Computed values

Task: estimate the HSE06 result for TaPd6Zn (space group P4/mmm) (at 12 GPa) (remark: doubtful).
Answer: density of states within about 0.2 eV of the Fermi energy 0.233 states/eV per atom

Q: What does MACE-MPA-0 (machine-learned potential) give for MgZn3O (space group No. 221)?
A: The E_form is -0.54 eV atom⁻¹.

Q: What does PBEsol give for NbAlSr2O6 (space group No. 123) (remark: doubtful)?
A: The direction-averaged hole mass m_h (harmonic mean) is 1.219 m0.

Q: What does r2SCAN give for C8H4Cr2Se8P2 (space group No. 64) (remark: doubtful: the result may have an error that comes from the set-up or the analysis)?
A: The effective mass of electrons is 2.27 m0.

Task: estimate the MACE-MPA-0 (machine-learned potential) result for Ta3W2Mo3 (space group Pmmm) (-1% biaxial strain in the (001) plane).
Answer: E_strained − E_unstrained 5.897 meV atom⁻¹ and average in-plane normal stress (+ tensile, − compressive) -5.762 GPa

Q: What does r2SCAN give for CdBaO2 (space group No. 129) (at the lattice parameters of BaZnO2)?
A: The optical absorption threshold at 10 per micron is 3.817 eV, the reflectance R at λ = 589 nm is 13.79 %, the n at 589 nm is 2.182, the extinction coefficient at 589 nm is 0.000, the n at 193 nm is 2.534 and the extinction coefficient at 193 nm is 0.812.

Task: estimate the rMS-RPBEl result for AlHf4C2Te (space group No. 187).
Answer: calculated E_gap 0.00 eV

Q: What does BLYP give for NiAgPt2Si4 (space group No. 6) (+1.5% biaxial strain parallel to (001))?
A: The calculated E_gap is 0.00 eV.

Task: estimate the LDA result for Pd8SbP2 (space group No. 12) (+0.75% biaxial strain parallel to (100)).
Answer: density of states within about 0.4 eV of the Fermi energy 0.406 states/eV per atom

Q: What does PBEsol give for Fe7Co2 (space group P-3m1)?
A: The E_form is -0.01 eV atom⁻¹.

Q: What does LDA give for Ga2CoIr2FeHf2 (space group No. 115)?
A: The density of states within about 0.2 eV of the Fermi energy is 0.486 states/eV per atom, the spin polarisation in the vicinity of the Fermi level is -12.13 % and the largest atomic spin magnetic moment is 0.689 μ_B.

Task: estimate the r²SCAN+D3(BJ) result for C4H8N2S4 (space group No. 12).
Answer: V/N 13.7 Å³ per atom

Task: estimate the PBEsol+DMFT result for Cu6PtNi (space group No. 129).
Answer: calculated E_gap 0.00 eV

Q: What does MS2 give for TlNa2PS4 (space group No. 121)?
A: The V/N is 24.8 Å³ per atom.

Task: estimate the LDA result for C5H4N2S2 (space group No. 11).
Answer: calculated smallest direct gap 0.559 eV

Q: What does HSE06 give for Ni7Co (space group R-3m) (on the lattice of Fe7Co)?
A: The magnetization M is 1.01 Bohr magnetons per atom.

Q: What does PBEsol give for Ni3PdGeSi3 (space group No. 146) (uniaxial [11-20] strain of +2%)?
A: The density of states within about 0.2 eV of the Fermi energy is 0.353 states/eV per atom, the E_strained − E_unstrained is 1.442 meV atom⁻¹ and the tension-positive uniaxial stress is 1.877 GPa.

Q: What does rev-vdW-DF2 give for CN2OSe2 (space group No. 19) (remark: doubtful)?
A: The lattice parameter b is 9.121 angstrom and the lattice constant c is 10.87 angstrom.

Task: estimate the optB88-vdW result for SrBiO3 (space group P21/c) (+3% biaxial strain in the (010) plane).
Answer: direction-averaged hole mass m_h (harmonic mean) 1.064 m0

Task: estimate the PBEsol result for As9Se4S2 (space group P-1).
Answer: E_form -0.04 eV atom⁻¹

Task: estimate the HLE16 result for Ti2SnS6 (space group P-3m1) (remark: doubtful).
Answer: mean clamped-ion dielectric constant 12.57 and n_avg (long-wavelength limit, mean over directions) 3.545

Q: What does r2SCAN give for ordered Cd0.25Zn0.75S (space group No. 115)?
A: The V/N is 20.9 Å³ per atom.

Q: What does PBEsol+SOC give for U2Fe3Ge (space group P63/mmc)?
A: The density of states within about 0.4 eV of the Fermi energy is 1.694 states/eV per atom.

Q: What does PET-OMat-S (machine-learned potential) give for Zn2AuYGe (space group No. 107) (remark: without LO-TO splitting)?
A: The top zone-centre optical mode is 216 cm⁻¹.

Task: estimate the r2SCAN result for SnTi3 (space group No. 63) (under an applied pressure of 12 GPa).
Answer: lattice constant a 5.568 angstrom, lattice parameter b 10.22 angstrom, lattice constant c 4.613 angstrom, volumetric mass density 6.640 g cm⁻³, mean distance to the closest neighbouring atom 2.736 angstrom and shortest Sn nearest-neighbour distance 2.783 angstrom
In the lab, SnTi3 (Cmcm) shows a = 5.87, b = 10.37, c = 4.76 Å (93 K, powder X-ray diffraction, on the paper's own axes). In the lab, SnTi3 (P63/mmc) at ambient pressure shows a density of 6 g/cm³.

Q: What does r2SCAN give for Nb4C3P (space group R-3m)?
A: The V/N is 12.5 Å³ per atom.

Q: What does LDA give for Sn2NbS2Se4 (space group No. 156) (-1.2% biaxial strain parallel to (0001))?
A: The density of states within about 0.2 eV of the Fermi energy is 0.564 states/eV per atom.

Q: What does v2-sregTM give for SrS (space group Pm-3m) (at 4.5 GPa)?
A: The direction-averaged hole mass m_h (harmonic mean) is 0.423 m0.

Task: estimate the MACE-MPA-0 (machine-learned potential) result for Bi2Ba2O7 (space group No. 74).
Answer: V/N 17.3 Å³ per atom

Task: estimate the HSE12s result for Pt5Pd3Cr2 (space group No. 6) (AFM stacking of FM (001) layers) (remark: doubtful).
Answer: energy referenced to the state obtained from a ferromagnetic (FM) initial guess -23.48 meV per Cr atom

Q: What does revTPSS give for SnSr2F8 (space group No. 12)?
A: The E_form is -3.28 eV atom⁻¹.

Q: What does MACE-MPA-0 (machine-learned potential) give for Mn2CuSrF8 (space group No. 65) (remark: without LO-TO splitting)?
A: The top zone-centre optical mode is 399 cm⁻¹.